| Crystal | Symmetry | Case | Functional | Remark | Result | measured |
|---|---|---|---|---|---|---|
| SnTi3 | Pm-3m, cubic | - | OFR2 | - | N(E) within ~0.2 eV of EF 1.323 states/eV per atom; avg. Fermi velocity vF 1.986 10⁵ m/s | - |
| MoWSSe3 | Pm, monoclinic | - | GFN1-xTB (tight binding) | doubtful: it relaxed to a cell whose proportions differ from the given one's by over 8% | hole effective mass (harmonic mean over directions) 1.078 mₑ | - |
| Al4P3Bi | I-42m, tetragonal | - | SOGGA11 | - | elastic modulus C33 103.7 GPa; elastic modulus C44 44.78 GPa; VRH Poisson's ratio 0.303; polycrystalline longitudinal sound velocity 5.685 km/s; polycrystalline transverse sound velocity 3.021 km/s; ΘD (elastic) 355.1 K | - |
| Li2SrGeSe4 | I-42m | - | evGW@r2SCAN | - | calculated energy gap 3.07 eV | - |
| NiFePt2 | Imm2, orthorhombic | - | SevenNet-0 (machine-learned potential) | - | volume per atom 13.3 Å³ per atom | - |
| HgK4P2 | R-3m, rhombohedral | under biaxial strain of +0.5% in the (11-20) plane | CHGNet 0.3.0 (machine-learned potential) | - | volume per atom 36.0 Å³ per atom | unstrained HgK4P2 (R-3m): volume = 35.78 Å³/atom (diffraction) |
| Ge2O3 | Pnma, orthorhombic | - | rev-vdW-DF2 | - | hole effective mass (harmonic mean over directions) 1.762 mₑ | - |
| NiZr3Hf3Sb2 | P-62m, hexagonal | - | PBEsol | - | N(E) within ~0.2 eV of EF 0.672 states/eV per atom | - |
| Sr2P2O5 | Immm, orthorhombic | - | r2SCANh | - | calculated energy gap 0.54 eV | - |
| Zn2PbTe4 | I-42m | - | LDA | - | E_f -0.12 eV atom⁻¹ | - |
| InAuGeSe2S2 | C2, monoclinic | -1.6% axial strain in the [100] direction | LDA | doubtful | hole effective mass (harmonic mean over directions) 0.236 mₑ | - |
| Lu2Ca2O5 | P4/mmm, tetragonal | - | PBEsol | - | me* 0.38 mₑ | - |
| SnHgCu2S2Se2 | C2, monoclinic | - | GAM | - | volume per atom 25.1 Å³ per atom | - |
| Ge2Si5C | P3m1, trigonal | - | r²SCAN | - | volume per atom 18.1 Å³ per atom | - |
| BeCaNH | P3m1, trigonal | - | HSE06 | - | incompressibility 89 GPa | - |
| InAg2RhLa4 | R-3m, rhombohedral | under biaxial strain of +2% in the (0001) plane | PET-OMAD-S (machine-learned potential) | - | strain energy Es 6.526 meV per atom; average in-plane stress (σxx + σyy)/2 (tensile > 0) 1.962 GPa | - |